First-principles data

1. Tl2CeP2S7 in P21/c: BLYP (remark: it relaxed far from the starting structure) cell parameter a 10.254 Å, lattice parameter b 6.941 Å, lattice constant c 23.463 Å, lattice parameter β 111.84 deg
2. hexagonal lanthanum oxysulfide in P-3m1: B3LYP calculated band gap E_g 4.46 eV
3. Li2WO3(TeO3) in P21/c: HSE06 hybrid DFT calculated band gap E_g 4.90 eV
4. arcanite (potassium sulfate): PBE0 rigidity modulus μ of the isotropic aggregate 14.0 GPa, tensile modulus (isotropic) 36.2 GPa, isotropic Poisson's ratio 0.290, elastic stiffness c11 51.9 GPa, elastic stiffness c12 19.2 GPa, elastic stiffness c13 17.9 GPa; vs experiment: shear modulus 17.4 GPa, Young's modulus 44.1 GPa, Poisson's ratio 0.27
5. Nb5Ga3 in I4/mcm: MS2 cell parameter a 10.272 Å, lattice constant c 5.033 Å; vs experiment: a = 10.306, c = 5.07 Å (W5Si3 type)
6. La4FeSb2S10 in Pbcm, at the r²SCAN equilibrium geometry: HSE06 hybrid DFT calculated minimum direct band gap 2.02 eV
7. B2 thallium bromide: HSE06+D3 bulk elastic modulus 25 GPa; vs experiment: bulk modulus 22.47 GPa (CsCl type, single crystal, 293 K, adiabatic, ultrasonic pulse)
8. MnPSe3 in R-3: r2SCANh calculated minimum direct band gap 2.53 eV; vs experiment: optical gap 2.5 eV
9. A15 trichromium silicide: BLYP calculated band gap E_g 0.00 eV; vs experiment: band gap 0 eV (A15, metallic, no gap)
10. LaSbS2Br2 in P21/c: HSE06, corrected for spin-orbit coupling calculated band gap E_g 3.09 eV
11. gamma-CuI in F-43m, on the r2SCAN+rVV10 structure: B3LYP calculated minimum direct band gap 3.01 eV; vs experiment: band gap 2.95 eV (sphalerite, 298 K, direct)
12. NaAsS2 in P21/c: r2SCAN meta-GGA cell parameter a 5.855 Å, lattice parameter b 11.526 Å, lattice constant c 5.608 Å, lattice parameter β 90.65 deg
13. rock-salt ytterbium arsenide: DFT (PBE) formation energy per atom -1.13 eV/atom; vs experiment: formation enthalpy -61.8 kcal/mol (NaCl structure)
14. cesium in Im-3m, at the r²SCAN equilibrium geometry: RPA bulk elastic modulus 2 GPa; vs experiment: bulk modulus 2 GPa (300 K)
15. LiCu3TiS4 in P-43m: r2SCAN+D3 formation energy per atom -0.95 eV/atom
16. barium disilicate in Pnma: HSE06 hybrid DFT cell parameter a 13.564 Å, lattice parameter b 7.717 Å, lattice constant c 4.666 Å; vs experiment: a = 13.538, b = 7.696, c = 4.636 Å (powder XRD, on the paper's own axes)
17. scheelite-type NaIO4 in I41/a: PBE+D3 calculated band gap E_g 1.89 eV
18. rhombohedral sulfur in R-3: r2SCAN meta-GGA longitudinal sound speed c_l 2.58 km s⁻¹, shear-wave speed 1.55 km s⁻¹, θ_D 167 K; vs experiment: S (Fddd): Debye temperature 180 K (calorimetric, from specific heat between 1/2 and 3/4 of the Debye temperature)
19. α-aluminum hydride: HSEsol formation energy per atom -0.07 eV/atom; vs experiment: formation enthalpy -12 kJ/mol (298 K, calorimetry)
20. terbium indate in P63cm: HSE06+D3 formation energy per atom -2.74 eV/atom
21. Fe2MnGa in Fm-3m: r2SCAN0 formation energy per atom -0.05 eV/atom
22. Pb4V2O4(Se2O5)(SeO3)4 in Fdd2, on the r2SCAN structure: r2SCAN with its own U and V calculated band gap E_g 3.57 eV
23. Dy2O3 in Ia-3: vdW-DF2 (remark: 4f levels left out) calculated minimum direct band gap 3.70 eV; vs experiment: band gap 4.9 eV (optical edge)
24. PdGa in P213: rVV10 formation energy per atom -0.58 eV/atom; vs experiment: formation enthalpy -143 kJ/mol (give or take 0.024, by high-temperature direct synthesis calorimetry)
25. LiGdF4 in I41/a: rev-vdW-DF2 rigidity modulus μ of the isotropic aggregate 30.5 GPa, tensile modulus (isotropic) 81.1 GPa, isotropic Poisson's ratio 0.329, elastic stiffness c11 111 GPa, elastic stiffness c12 53.2 GPa, elastic stiffness c13 60.5 GPa
26. Ba9SrTi10O30 in P4: revPBE formation energy per atom -2.93 eV/atom
27. CePt in Cmcm: revTPSS mean atomic volume 22.8 Å³/atom; vs experiment: volume 23.78 Å³/atom (diffraction)
28. lead metasilicate in P2/c: DFT (PBE) calculated band gap E_g 3.18 eV
29. double perovskite barium magnesium tungstate in Fm-3m: r2SCAN+rVV10, corrected for spin-orbit coupling formation energy per atom -3.07 eV/atom
30. GdAl2 in Fd-3m: revPBE+D3 elastic stiffness c33 186 GPa, elastic stiffness c44 71.3 GPa, elastic stiffness c66 71.3 GPa; vs experiment: C44 64.61 GPa (4 K, measured elastic constants)
31. zinc-blende BeS in F-43m: BEEF-vdW calculated minimum direct band gap 5.79 eV
32. NaBaP3O9 in P212121: HSE06+D3 formation energy per atom -2.59 eV/atom